Simulation summary

Crystal; Symmetry; Case; Method; Cell volume per atom [Å³/atom]; measured
AgGeRh₂; P4/mmm, no. 123; -; PET-OMat-S (machine-learned potential); 15.0; -
Ge₂LaZn₂; C2/m, no. 12; -; MACE-MPA-0 (machine-learned potential); 20.2; -
Ba₃Lu₄O₉; R3, no. 146; [1-100] axis strained uniaxially by -0.75%; DFT-PBEsol; 15.8; unstrained Ba3Lu4O9 (R3): volume 16.24 Å³/atom (diffraction)
InY₂; P6₃/mmc, no. 194; [1-100] axis strained uniaxially by +1.2%; DFT-HSE06; 28.7; unstrained InY2 (P63/mmc): volume 28.26 Å³/atom (diffraction)
NZr₂; I4₁/amd, no. 141; +3% biaxial strain parallel to (001); r²SCAN+SOC; 17.0; -
IrMo₂Si₃; P4/mmm, no. 123; +3% biaxial strain parallel to (110); AM05; 13.7; -
Hf₂NbTe₆; P-31m, no. 162; -; HSE06+D3(BJ); 26.2; -
Au₆Hg₂Pt₃Zn; Cmm2, no. 35; -1% biaxial strain parallel to (100); DFT-PBEsol; 16.6; -